First-principles data

orthorhombic ordered Ni$_{2}$Ge$_{0.5}$Si$_{0.5}$ (#62) by DFT (r2SCAN) => cell volume per atom 11 Å^3/atom
monoclinic HfGeS$_{4}$ (#12) by r2SCAN+rVV10 => cell volume per atom 23 Å^3/atom
hexagonal LiBaN (#194) by DFT (PBE) => cell volume per atom 17 Å^3/atom
rhombohedral Zn$_{2}$ZrON$_{2}$ (#160) by HSE06+D3 => cell volume per atom 12 Å^3/atom
HoNi2Si2 (I4/mmm, no. 139) by DFT (r2SCAN) => cell volume per atom 15 Å^3/atom; vs measured: volume 14.77 Å³/atom (diffraction)
orthorhombic PuFeC$_{2}$ (#38) by DFT (r2SCAN) => cell volume per atom 13 Å^3/atom
monoclinic CoNbO$_{4}$ (#12) by r2SCAN+U => cell volume per atom 12 Å^3/atom; vs measured: volume 11.76 Å³/atom (diffraction)
SrAl2Si2 (I4/mmm) by DFT (r2SCAN) => cell volume per atom 21 Å^3/atom
trigonal CdGeI$_{3}$ (#162) by r2SCAN+D4 => cell volume per atom 38 Å^3/atom
tetragonal Ra$_{2}$BaTiO$_{5}$ (#123) by DFT (r2SCAN) => cell volume per atom 18 Å^3/atom
defect chalcopyrite CdAl$_{2}$Se$_{4}$ by DFT (r2SCAN) => cell volume per atom 26 Å^3/atom; vs measured: volume 25.20 Å³/atom (diffraction)
orthorhombic BaPt (#63) by DFT (PBE) => cell volume per atom 30 Å^3/atom; vs measured: BaPt (P63/mmc): volume 30.01 Å³/atom (293 K, diffraction)